Calculated properties

Task: estimate the GGA-PBEsol result for beta-LiAl (Fd-3m).
Answer: volume per atom 15.8 A^3/atom

Task: estimate the HSE result for BaSrTiSnO6 (F-43m).
Answer: calculated VBM–CBM gap 4.73 eV

Q: What does rev-vdW-DF2 give for orthorhombic Ge2SSe (No. 26) (+1.5% isotropic strain within the (001) plane)?
A: The calculated VBM–CBM gap is 1.13 eV.
Experiment gives unstrained Ge2SSe (alloy, Pnma) a band gap of 1.38 eV (polarised absorption and photoreflectance).

Task: estimate the GGA-PBE result for monoclinic Co5PdNi (No. 8) (-1% isotropic strain within the (001) plane).
Answer: volume per atom 11.5 A^3/atom

Q: What does GGA-PBEsol give for rhombohedral SbFeO3 (No. 161) ([11-20]–[0001] shear strain: +2.25%) (remark: doubtful)?
A: The calculated VBM–CBM gap is 0.98 eV.

Task: estimate the GGA-PBEsol result for rhombohedral Pb2SSe (No. 166).
Answer: volume per atom 27.0 A^3/atom

Q: What does HSE give for rutile HfO2?
A: The calculated VBM–CBM gap is 5.64 eV.
As measured, HfO2 (phase not stated) has a band gap of 5.8 eV (approximate).

Task: estimate the GGA-PBEsol result for monoclinic In2NP (No. 8).
Answer: volume per atom 20.0 A^3/atom

Q: What does HSE06@PBE give for a 2D sheet of SnSeS (biaxially strained in plane by +3%)?
A: The calculated minimum direct band gap is 1.848 eV.

Task: estimate the CHGNet 0.3.0 (machine-learned potential) result for tetragonal Ba2LuNbO6 (No. 123) (33% unlike-species pairs, P4/mmm ordering).
Answer: configurational energy (Fm-3m ordering taken as zero) 70.66 meV per atom

Task: estimate the r²SCAN result for monoclinic InAl3NAs3 (No. 8) (+3% isotropic strain within the (001) plane).
Answer: calculated VBM–CBM gap 0.81 eV

Q: What does PBE+D4 give for InBNAs (P-6m2) (at 0.5 GPa)?
A: The volume per atom is 18.1 A^3/atom.

Q: What does LAK give for monoclinic Mo3CrN4 (No. 10) (+3% isotropic strain within the (001) plane) (remark: doubtful)?
A: The near-Fermi-level density of states (DOS, window half-width ≈ 0.2 eV) is 0.520 states/eV per atom.

Q: What does GGA-PBE give for cubic PbSrTi2O6 (No. 225) (ε_[001] = +1%, uniaxial)?
A: The calculated minimum direct band gap is 1.846 eV.

Q: What does GGA-PBEsol give for δ-MoN (No. 186) ([0001]–[1-100] shear strain: +4.5%) (remark: doubtful: the cells may differ in a second way, such as a distortion that only some of them made, so their differences needn't come from the stated change)?
A: The mean nearest-neighbour (NN) spacing is 2.111 Å, the shortest bond length from Mo to its first coordination sphere is 2.097 Å and the maximum first-shell Mo–neighbour separation r_max is 2.231 Å.

Task: estimate the PET-MAD-S 1.6 (machine-learned potential) result for Ti2NbTa2C5 (R3m) (-1.5% biaxial strain in the (0001) plane).
Answer: volume per atom 10.6 A^3/atom

Q: What does DFT-LDA give for rhombohedral Pb2SeTe (No. 166) (+2% biaxial strain in (0001), no Poisson relaxation)?
A: The lowest optical-branch frequency at the BZ center (negative for an imaginary mode) is -32.31 1/cm.

Q: What does r²SCAN give for tetragonal BaO2 (I4/mmm)?
A: The m_e* is 0.55 m_0.

Q: What does GGA-PBEsol give for cubic PdAu2Sn (No. 225)?
A: The volume per atom is 17.6 A^3/atom.

Task: estimate the mBJ result for buetschliite (K2CaC2O6) (+1.5% isotropic strain within the (0001) plane).
Answer: directionally averaged hole effective mass (harmonic mean) 3.284 m_0

Q: What does PET-OMat-S (machine-learned potential) give for YIn2N3 (Immm) (+1.6% biaxial strain in the (001) plane)?
A: The volume per atom is 13.9 A^3/atom.

Task: estimate the SevenNet-0 (machine-learned potential) result for rhombohedral Sc2InGaO6 (No. 146) (ε_[0001] = -1%, uniaxial).
Answer: volume per atom 11.7 A^3/atom

Task: estimate the GGA-PBEsol result for orthorhombic Ag2CuSn (No. 31) (+1.6% biaxial strain in (100), no Poisson relaxation).
Answer: mean nearest-neighbour (NN) spacing 2.829 Å, shortest bond length from Cu to its first coordination sphere 2.827 Å and maximum first-shell Cu–neighbour separation r_max 2.993 Å

Task: estimate the SevenNet-l3i5 (machine-learned potential) result for ScPb2NbO6 (P4/mmm).
Answer: formation enthalpy -2.22 eV per atom

Q: What does r²SCAN give for tetragonal BaCu2Se2 (No. 139)?
A: The volume per atom is 21.7 A^3/atom.
Measurements on it find a volume of 21.52 Å³/atom (diffraction).

Q: What does PBE+SOC give for trigonal Sc2Ge2Te5 (No. 164)?
A: The calculated VBM–CBM gap is 0.59 eV.

Task: estimate the GGA-PBE result for WMo2Si6 (C222).
Answer: formation enthalpy -0.40 eV per atom

Q: What does PET-OMAD-S (machine-learned potential) give for tetragonal Ca2CdSnS4 (No. 123)?
A: The volume per atom is 22.0 A^3/atom.

Task: estimate the PET-MAD-S 1.6 (machine-learned potential) result for In2B2N3As (Cm).
Answer: volume per atom 12.7 A^3/atom

Q: What does GLLB-SC give for monoclinic GaAl3N4 (No. 6) (ε_[100] = +3.6%, uniaxial)?
A: The calculated minimum direct band gap is 5.130 eV.
Experiment gives Al0.75Ga0.25N (alloy, wurtzite, P63mc) a band gap of 5.25 eV (film, 300 K, deep-UV photoluminescence).

Q: What does GGA-PBE give for BAlN2 (Cm)?
A: The volumetric mass density is 3.312 g/cm3, the mean nearest-neighbour (NN) spacing is 1.671 Å, the unit cell dimension a is 10.49 Å, the b is 2.840 Å, the c lattice constant is 4.999 Å and the lattice angle β of the conventional cell is 117.7 °.

Q: What does GGA-PBEsol give for monoclinic CdMnSe2 (No. 8) (+1.6% biaxial strain in (010), no Poisson relaxation)?
A: The directionally averaged hole effective mass (harmonic mean) is 0.994 m_0, the largest single-site spin moment (m_max) is 4.181 μB, the total energy per atom referenced to zero strain is 4.369 meV per atom and the mean in-plane normal stress in the tension-positive convention is 1.701 GPa.